SevenNet-l3i5 (machine-learned potential) run on ScLu2AlO6 (R3) finished: lowest ω_opt(Γ) (< 0 if imaginary) = 118.4 cm-1
PBE+D3(BJ) run on YOI (P4/nmm), on the lattice of LaOI finished: lowest ω_opt(Γ) (< 0 if imaginary) = 37.57 cm-1, average electronic part of the relative permittivity = 4.701, mean long-wavelength refractive index = 2.168, birefringence n_∥ − n_⊥ relative to the optic axis = -0.216
EAM (force field) run on hcp Ru (P63/mmc), +1.5% biaxial strain in the (10-10) plane finished: lowest ω_opt(Γ) (< 0 if imaginary) = 185.2 cm-1
PBE+SOC run on B2 MgAg (Pm-3m), +3% uniaxial strain along [110], other dimensions held finished: lowest ω_opt(Γ) (< 0 if imaginary) = 181.8 cm-1
PBE run on Sn2GeSi (P3m1), +0.75% biaxial strain in the (0001) plane finished: lowest ω_opt(Γ) (< 0 if imaginary) = 38.34 cm-1
SevenNet-l3i5 (machine-learned potential) run on Ta3VO10 (Pm) finished: lowest ω_opt(Γ) (< 0 if imaginary) = -147.2 cm-1
PBEsol run on GaAl2N3 (Immm), +1.6% uniaxial strain along [100], other dimensions held finished: lowest ω_opt(Γ) (< 0 if imaginary) = 181.0 cm-1, average electronic part of the relative permittivity = 6.028, mean long-wavelength refractive index = 2.455 [expt.: GaAl2N3 (alloy, P63mc): refractive index = 2.176 (film, in the basal plane, prism coupling at 632.8 nm)]
PBEsol run on CsCl-type AlPd, -1.6% uniaxial strain along [110] finished: lowest ω_opt(Γ) (< 0 if imaginary) = 230.7 cm-1